| crystal | space group | case | theory | remark | result | experiment |
|---|---|---|---|---|---|---|
| trigonal ordered AlAs0.5Sb0.5 | P3m1 | - | PBEsol+D3 | - | theoretical VBM–CBM gap 0.43 eV | - |
| cubic Co22MgC6 | Fm-3m | - | DFT-PBE | - | highest spin magnetic moment among all atomic sites 2.010 μB | - |
| orthorhombic Al2PtTi | Pmn21 | - | PET-OMat-S (machine-learned potential) | - | K_0 133 GPa | - |
| Pb2SnTiO6 | P4/mmm | - | DFT-r2SCAN | - | formation energy -2.07 eV atom⁻¹ | - |
| hexagonal Sn2KAsBr2 | P-6m2 | - | DFT-PBEsol | doubtful | single-crystal elastic constant C44 18.90 GPa; polycrystalline Poisson's ratio ν (Hill average) 0.318; longitudinal sound velocity v_l (polycrystalline) 3.257 km/s; speed of sound (shear waves, polycrystal) 1.681 km/s; Θ_D (elastic) 180.5 K | - |
| cubic In2Pt | Fm-3m | - | DFT-PBEsol | - | K_0 109 GPa | - |
| hcp Co | P63/mmc | at 20 GPa | DFT-PBEsol | - | net spin moment 1.51 μB/atom | Co (P63/mmc) at ambient pressure: saturation moment per atom = 1.71 μB |
| rock-salt PbSe | Fm-3m | -0.5% biaxial strain in the (111) plane | DFT-PBEsol | - | atomic volume 28.3 Å³ per atom | unstrained PbSe (Fm-3m): volume = 28.67 Å³/atom (298 K, diffraction) |
| cesium hexaiodostannate double perovskite | - | (110) plane strained biaxially by +0.5% | PBE+D3 | - | total energy per atom referenced to zero strain 0.164 meV/atom; average in-plane stress (tensile positive) 0.111 GPa | - |
| tetragonal MnTiPb2O6 | P4/mmm | - | DFT-PBE | - | density of electronic states g(E) within roughly 0.2 eV on either side of the Fermi level 0.146 states/eV per atom; spin polarisation of the electronic states near the Fermi level 93.23 %; highest spin magnetic moment among all atomic sites 2.698 μB | - |
| monoclinic CaBa2B2O6 | C2/m | (001) plane strained biaxially by -2% | DFT-PBEsol | - | longest O–X distance (X = first-shell neighbor) 1.389 angstrom; (001) out-of-plane strain 2.389 % | - |
| rhombohedral FeCr3In4O8 | R-3m | - | PBE+U | - | formation energy -1.75 eV atom⁻¹ | - |
| CdI2-type tin(IV) selenide | - | - | rev-vdW-DF2 | - | atomic volume 26.2 Å³ per atom | volume = 25.73 Å³/atom (diffraction) |
| rhombohedral Zn2AsI | R3m | - | GW (G₀W₀@PBEsol) | - | theoretical minimum direct band gap 1.045 eV | - |
| trigonal selenium | P3121 | - | SCAN | doubtful: it relaxed to a cell whose proportions differ from the given one's by over 8% | CBM effective mass 0.26 m₀ | - |
| trigonal SnSi5C6 | P3m1 | (10-10) plane strained biaxially by +0.75% | DFT-r2SCAN | - | cell parameter along the c axis 15.71 angstrom; crystal density 4.030 g/cm³; average nearest-neighbor distance 1.907 angstrom; minimum first-shell distance around Si 1.849 angstrom; longest Si–X distance (X = first-shell neighbor) 1.937 angstrom; (10-10) out-of-plane strain -0.252 % | - |
| cubic perovskite cesium germanium triiodide | - | - | DFT-PBEsol | - | atomic volume 39.7 Å³ per atom | CsGeI3 (R3m): volume = 42.79 Å³/atom (293 K, diffraction) |
| hexagonal Hg6VMg | P-6m2 | - | PET-OMat-S (machine-learned potential) | doubtful: it relaxed to a cell whose proportions differ from the given one's by over 8% | formation energy 0.16 eV atom⁻¹ | - |
| orthorhombic SnSi2O6 | C222 | - | MACE-MPA-0 (machine-learned potential) | - | atomic volume 16.5 Å³ per atom | - |
| monoclinic NbTaSe3 | P21/m | -3% uniaxial strain parallel to [010] | PET-OMAD-S (machine-learned potential) | - | atomic volume 19.3 Å³ per atom | - |
| orthorhombic GeSiCSn | Pmm2 | - | PET-OMat-S (machine-learned potential) | - | formation energy 0.42 eV atom⁻¹ | - |
| Pb2BiNbO6 | Pmm2 | - | SevenNet-0 (machine-learned potential) | - | atomic volume 17.7 Å³ per atom | - |
| trigonal ordered Hg0.5Mg0.5Se | P3m1 | - | WC | - | formation energy -0.69 eV atom⁻¹ | - |
| Bi2Se2Te | - | nanosheet | DFT (LDA) | doubtful | electron affinity (EA) 5.23 eV | - |
| tetragonal Ni3Pt3FeCo | P-4m2 | - | PET-OMat-S (machine-learned potential) | - | formation energy -0.13 eV atom⁻¹ | - |
| tetragonal ordered Ta0.75Nb0.25C | I4/mmm | -2.25% uniaxial strain parallel to [100] | DFT-r2SCAN | - | density of electronic states g(E) within roughly 0.2 eV on either side of the Fermi level 0.296 states/eV per atom | - |
| Ge3Si5 | Pmm2 | +3% biaxial strain in the (001) plane | SevenNet-0 (machine-learned potential) | - | frequency of the lowest Γ-point optical mode (negative values denote imaginary frequencies) 95.32 cm^-1 | - |
| TmAu | Pm-3m | on the lattice of TmHg | PW91 | - | theoretical VBM–CBM gap 0.00 eV | - |
| hexagonal MoTaN2 | P-6m2 | at 6 GPa | DFT-PBE | - | atomic volume 10.3 Å³ per atom | - |
| ZnCd3S4 | Pm | P1 order with 42% unlike pairs | AM05 | - | atomic volume 23.7 Å³ per atom | - |
| trigonal Sn2VS6 | P-3m1 | - | HSEsol | - | net spin moment 0.11 μB/atom | - |
| rhombohedral Pb3CaS2Se2 | R-3m | - | DFT-PBEsol | - | theoretical VBM–CBM gap 0.61 eV | - |